Computed values

Experimentally, TiSe2 (P-3m1) has a volume of 21.80 Å³/atom (diffraction). Calculations on TiSe₂ (titanium diselenide) [R-3c, #167] with rev-vdW-DF2 yield a cell volume per atom of 22.7 A^3/atom.